At the r²SCAN+U level, monoclinic NiAu2AlO6 [C2/c, #15] shows an electron effective mass along the b axis of 2.8 m0, a me* at 30° from [101] of 3.2 m0 and a me* at 6° from [10−1] of 4.8 m0. According to DFT (r2SCAN), orthorhombic Pd5Zn2As [Pbam, #55] has a reflectivity (450 nm) of 52 %, a reflectivity (550 nm) of 59 %, a reflectivity (633 nm) of 60 % and a reflectivity (650 nm) of 61 %. At the DFT (r2SCAN) level, orthorhombic ScMoB2 [Amm2, #38] shows a Sc 3d orbital occupancy per atom of 1.9, an occupied Sc 3d band center relative to the Fermi level of -2.18 eV, a Mo 4d orbital occupancy per atom of 5.1, an occupied Mo 4d band center relative to the Fermi level of -2.51 eV, a B 2p orbital occupancy per atom of 2.5 and an occupied B 2p band center relative to the Fermi level of -3.81 eV. According to r²SCAN+SOC, monoclinic Ba2SrWO6 [C2/m, #12] has a SOC-induced valence-band spin splitting of 0.00 meV, a valence-band spin-splitting constant of 0.00 eV Å, a conduction band spin-splitting energy of 0.00 meV and a spin-splitting coefficient α for conduction electrons of 0.00 eV Å. At the r²SCAN+rVV10 level, monoclinic Cu5Sn2Te7 [C2, #5] shows an average Bader volume of Cu of 16.7 Å^3, an average Bader volume of Sn of 26.3 Å^3 and an average Bader volume of Te of 35.7 Å^3. According to hybrid DFT (HSE06), triclinic AgNiBr6 [P-1, #2] has a calculated smallest direct gap of 0.50 eV. At the DFT (r2SCAN) level, rhombohedral Ba2Au2Zn15 [R-3m, #166] shows a mean atoms-in-molecules (AIM) charge on Ba of 1.14 e, a mean atoms-in-molecules (AIM) charge on Au of -0.76 e and a mean atoms-in-molecules (AIM) charge on Zn of -0.05 e. According to DFT (r2SCAN), monoclinic Ba4Re2O9(BO3) [Cm, #8] has a calculated smallest direct gap of 0.60 eV and a calculated band gap with SOC of 0.48 eV. According to DFT (r2SCAN), cubic CaPt4In [F-43m, #216] has an imaginary part of the interband dielectric function at 3 eV of 11 and an imaginary part of the interband dielectric function at 5 eV of 7.4. At the hybrid DFT (HSE06) level, trigonal RbPaV2O8 [P-3m1, #164] shows a calculated smallest direct gap of 4.78 eV, a calculated band gap with SOC of 4.66 eV and a calculated lowest direct bandgap including spin-orbit interaction of 4.71 eV. According to DFT (r2SCAN), tetragonal LaIrSiP [P4/nmm, #129] has a P 3p orbital occupancy per atom of 3.8 and an occupied P 3p band center relative to the Fermi level of -2.73 eV. At the r²SCAN+U level, triclinic Ag2BiCuF8 [P-1, #2] shows a spin polarization at the Fermi level of 100 %. According to r²SCAN+rVV10 shifted to the HSE06 gap, triclinic C8H9CoNO6 [P-1, #2] has a threshold energy for direct absorption of 1 per micrometer of 4.03 eV, a calculated optical absorption onset relative to Eg of 0.33 eV, a threshold energy for direct absorption of 10 per micrometer of 5.04 eV, a direct absorption coefficient at 589 nm of 0.00 per μm and an ideal solar conversion efficiency of a 0.5 micron thick PV cell without phonon-assisted absorption of 0.1 %. At the DFT (r2SCAN) level, CaRuO3 [Cmcm] shows a B/G ratio of 1.90, a vl of 7.29 km/s, a S-wave velocity VS of 4.05 km/s, a mean sound velocity vm of 4.51 km/s, a Debye temp. of 601 K and a minimum lattice thermal conductivity of 1.7 W/m·K. As measured, CaRuO3 (Cmcm) has a Debye temperature of 607 K (polycrystal, calorimetric, low-temperature heat capacity). At the r²SCAN+U level, orthorhombic chromium(III) tantalate (CrTaO4) [Cmmm, #65] shows a ΔE to next VB (same spin) of 0.79 eV. At the r²SCAN+U level, monoclinic CoSeO4·H2O [C2/c, #15] shows a magnetization M of 0.0 μB/atom.